compound	space group	system	theory	remark	result	experiment
Sr7ZrSi6O21	R-3	-	PBEsol, at the ground state's structure	-	estimated depth of Ce³⁺'s 5d level below the conduction band 0.52 eV	-
ScZrTe4	No. 10	-	r2SCAN+D4	-	energy of formation -1.1 eV/atom	-
CaAcIn(0001) slab	No. 194	-	r2SCAN	-	work function 2.7 eV	-
AgGa2AsSe2	No. 9	-	HSE06	-	calculated band gap 1.1 eV	-
Y11WF36	No. 1	-	HSE06	-	calculated band gap 3.9 eV	-
barium magnesium niobate (Ba3MgNb2O9)	No. 194	-	r2SCAN	-	energy of formation -3.2 eV/atom	-
AgSbTe	C2/m	neutral Te vacancy	r2SCAN+rVV10	-	change of the net moment by a vacancy 0.00 μB	-
sodium gadolinium sulfide (NaGdS2)	No. 166	-	an estimate of Ce³⁺'s light (PBEsol ΔSCF and a learned potential's force constants)	-	estimated Stokes shift of Ce³⁺ 0.22 eV; estimated width of each of Ce³⁺'s two emission bands at 300 K 189 meV	-
La2Ti2SiO9	No. 12	-	r2SCAN	-	density 5.18 g/cm³; energy above competing phases -6 meV/atom; cohesive energy 6.91 eV/atom	-
SrYCuTe3	No. 63	-	HSE06	-	energy of formation -1.4 eV/atom	-
Sr5Cu2O8	No. 139	-	r2SCAN+U	-	energy of formation -2.3 eV/atom	-
Zr5Pb3As(11-22) slab	No. 193	-	BEEF-vdW, on RPBE's structures	-	adsorption energy of H by BEEF-vdW -0.96 eV	-
PrIrCl	No. 164	-	r2SCAN+rVV10	-	volume 26 Å³/atom	-
tungsten monoboride (WB)	No. 141	-	r2SCAN	-	volume 15 Å³/atom	-
lithium yttrium tungstate (LiYW2O8)	No. 13	-	r2SCAN	-	energy of formation -2.7 eV/atom	-
PrLuO3	Pnma	-	HSE06	without spin-orbit coupling	complexity factor of the electrons in HSE06 0.9; electron mass in HSE06, in the lightest direction 0.61 mₑ; electron mass in HSE06, in the heaviest direction 0.82 mₑ; least vertical distance from the electrons' band to the next, near its edge, in HSE06 0.00 eV; assured complexity factor of the electrons in HSE06 0.9; assured density-of-states mass of the electrons in HSE06 0.56 mₑ	-
Mn2RuGe	No. 119	-	r2SCAN	-	largest atomic moment 3.57 μB; magnetisation 0.00 T; size of the spin polarisation at Fermi level 82 %; lead of parallel spins over the best other order -252 meV per magnetic atom	-
KAu4Sn2	No. 140	-	r2SCAN	-	density 10.67 g/cm³; energy above competing phases 23 meV/atom; cohesive energy 3.24 eV/atom; states at Fermi level 0.31 per eV per atom	-
Ti5NbC3	C2/m	-	r2SCAN	-	shear modulus 51 GPa; Young's modulus 138 GPa	-
NdDy3(30-31) slab	No. 194	-	r2SCAN+rVV10	-	surface energy 1.1 J/m2	-
La2MgMnO6	R-3	interstitial He	r2SCAN	-	change of the cell's net moment with one He atom added 0.00 μB	-
Sc2Pd2In	P42/mnm	(212) surface	r2SCAN	-	work function 3.8 eV	-
Sr3Zn4Sn4	No. 71	-	r2SCAN+rVV10	-	elongation of the equilibrium shape 1.07; flatness of the equilibrium shape 1.015; share of the equilibrium shape on its main form of face 34 %; mean surface energy of the equilibrium shape 0.83 J/m²; formation energy of a 5 nm particle -0.345 eV per atom; sphericity of the equilibrium shape 0.96	-
NaCl-type lanthanum monotelluride	-	-	PBEsol	-	volume 33 Å³/atom	volume = 33.11 Å³/atom (diffraction)
CaY2O4	No. 227	-	G₀W₀@r2SCAN (with r2SCAN's spin-orbit coupling added)	-	calculated least direct gap by G0W0 with spin-orbit coupling 6.60 eV; calculated excess of the least direct gap over the band gap by G0W0 with spin-orbit coupling 0.09 eV	-
BiV47N24	No. 8	-	r2SCAN	-	bulk modulus 275 GPa	-
Sc2Ni3Si	No. 194	-	r2SCAN	-	elongation of the equilibrium shape 1; flatness of the equilibrium shape 1.1; share of the equilibrium shape on its main form of face 39 %; mean surface energy of the equilibrium shape 1.955 J/m²; formation energy of a 5 nm particle -0.529 eV per atom; sphericity of the equilibrium shape 0.97	-
Ag2CuGeSe4(001) slab	No. 121	-	r2SCAN+rVV10	-	surface energy 0.6 J/m2	-
BaAl2Sb2O7(0001) slab	No. 155	-	band alignment in G0W0 (on r2SCAN's bands)	-	ionisation energy by G0W0 at the most stable face 6.31 eV; electron affinity by G0W0 at the most stable face 0.69 eV	-
CdZn4Se5	I-4m2	-	DD-RSH-CAM with spin-orbit coupling	-	calculated excess of the least direct gap over the band gap by DD-RSH-CAM 0.00 eV	-
NdCo9Si4	No. 140	-	r2SCAN	-	density 7.63 g/cm³; energy above competing phases -6 meV/atom; states at Fermi level 0.38 per eV per atom	-
La3SbI3	No. 214	-	r2SCAN	-	net moment 0.0 μB/atom	-